Calculated properties

With PET-MAD-S 1.6+D3(BJ) (machine-learned potential), we obtain for rhombohedral InGa$_{6}$As$_{7}$ in R3m ((11$\bar{2}$0) plane strained biaxially by +1.6%) a volume per atom of 23.8 Å3/atom.
Calculations on trigonal Ga$_{3}$SbAs$_{2}$ in P3m1 with r2SCAN+D3(BJ) yield a volume per atom of 24.4 Å3/atom.
With PBE, we obtain for monoclinic TiSiO$_{4}$ in C2 a volume per atom of 20.9 Å3/atom.
Calculations on cubic CsRbPtI$_{6}$ in F$\bar{4}$3m ((111) plane strained biaxially by -0.8%) with PBEsol yield a volume per atom of 38.7 Å3/atom.
Calculations on trigonal CuTiPSb in P3m1 (P = 2 GPa) with PBEsol yield a volume per atom of 16.7 Å3/atom.
Calculations on hexagonal ScVPSb in P6$_{3}$mc with PBE yield a volume per atom of 18.7 Å3/atom.
Calculations on tetragonal SnBi$_{2}$Te$_{4}$ in I$\bar{4}$m2 with PBE yield a volume per atom of 35.9 Å3/atom.
Experimentally, Ru (P63/mmc) has a volume of 13.57 Å³/atom (diffraction). With PBE, we obtain for face-centered cubic Ru a volume per atom of 13.8 Å3/atom.